[band alignment (HSE06, as a correction to r2SCAN+rVV10)] Mg4CdTe5 (I-4m2), (001) surface, against: water: HSE06 driving force for photocatalytic H₂ evolution at pH 7 = 1.09 eV, HSE06 driving force for water oxidation at pH 7 = 0.69 eV, min(HER margin, OER margin) at pH = 7 (HSE06, most stable surface) = 0.69 eV
[HSE06+D3] Mo₆S₃₈Se₄W₃ (#5): total magnetic moment per atom = 0.00 μ_B/atom
[r2SCAN+rVV10] F₈NbNi (#13): compression modulus = 26 GPa
[r²SCAN] MgFe2O4 (P2/c), (010) surface: E_surf = 1.72 J/m2
[HSE] La₆O₁₂Xe (#148): calculated minimum direct band gap = 2.44 eV
[r²SCAN] CaCs₆Ge₈ (1 1 1) surface (#205): E_surf = 0.17 J/m2
[HSE] O₆TeY₂ (#136): calculated E_gap = 4.82 eV
[r²SCAN] Fe₉Mn₃Si₄ (0 0 1) surface (#38): E_surf = 1.97 J/m2
[r²SCAN] Ir₇Mg₄Si₆ (1 1 1) surface (#229): E_surf = 1.68 J/m2
[HSE] K₃NO₃PRb (#198): calculated E_gap = 2.32 eV
[r2SCAN+rVV10] Mg₂SeTe (#59): total magnetic moment per atom = 0.00 μ_B/atom
[r²SCAN] AuHfNTa (#164): shear modulus μ = 65 GPa, tensile modulus = 177 GPa
[r²SCAN] Mo₃NPt (#221): compression modulus = 302 GPa
[r²SCAN] Ca₂O₂Zr (#129): compression modulus = 107 GPa
[r²SCAN] Ga₂HfZn (#131): shear modulus μ = 72 GPa, tensile modulus = 179 GPa
[r2SCAN+U] MgO₄V₂ (#88): max. atomic moment = 1.50 μ_B, saturation magnetic polarisation Js = 0.00 T, ferromagnetic stabilization energy relative to the lowest competing magnetic order = -24 meV per magnetic atom; vs observed: MgO4V2 (tetragonally distorted spinel, I-4m2): ordered moment = 0.47 μB (for V, neutron diffraction)
[r²SCAN] Fe₈Mn₃Si₅ (#221): formation energy = -0.21 eV atom⁻¹
[r²SCAN] AlMn₃ (1 0 0) surface (#139): E_surf = 1.88 J/m2
[r²SCAN] Co₁₅Ni₂Sn (#129) (remark: the magnetic order is undecided): max. atomic moment = 1.98 μ_B, saturation magnetic polarisation Js = 1.59 T, absolute DOS spin polarization at EF = 56 %, ferromagnetic stabilization energy relative to the lowest competing magnetic order = 0.0 meV per magnetic atom
[r2SCAN+rVV10] CsSb₄Sn₇V₉ (#191): V/N = 22.9 Å³ per atom
[r²SCAN] Hf3AsN3 (C2/m): total magnetic moment per atom = 0.00 μ_B/atom
[r²SCAN] Bi₂O₁₅Zr₆ (#4): formation energy = -3.17 eV atom⁻¹
[rev-vdW-DF2] NbSeTe (#11): V/N = 24.0 Å³ per atom
[r²SCAN] Co₅Mn₄Sb₄ (#87): crystal density = 7.32 g/cc, energy above the convex hull of competing phases = 207 meV atom⁻¹, atomization energy per atom = 3.57 eV atom⁻¹, D(EF) = 0.57 per eV per atom